{"formula": "NaNiAs", "sg": "#194", "xc": "r²SCAN", "net spin moment [μB per atom]": 0.00}
{"formula": "high-pressure hexagonal Li2CO3", "measured": "Li2CO3 (C2/c): volume = 9.74 Å³/atom (diffraction)", "xc": "PBE0", "mean atomic volume [Å³/atom]": 8.1}
{"formula": "NaLi2AlF6", "sg": "#146", "xc": "r²SCAN", "mean atomic volume [Å³/atom]": 10.1}
{"formula": "NaAsSe2", "sg": "#9", "xc": "r²SCAN", "net spin moment [μB per atom]": 0.00}
{"formula": "antiperovskite Ca3SnO", "sg": "Pm-3m", "xc": "r²SCAN", "enthalpy of formation [eV atom⁻¹]": -1.81}
{"formula": "hexagonal La2O2S", "sg": "P-3m1", "xc": "GGA-PBE", "shear modulus μ [GPa]": 49.2, "Young's modulus of elasticity [GPa]": 126}
{"formula": "Na3VSe4", "sg": "#217", "xc": "GGA-PBE", "calculated density [g/cc]": 3.58, "decomposition energy ΔEd (compound minus competing phases) [meV/atom]": -26, "cohesive energy [eV atom⁻¹]": 3.29}
{"formula": "Ge4H9Br7", "sg": "P1", "xc": "r2SCAN+D4", "computed min. direct gap [eV]": 4.27}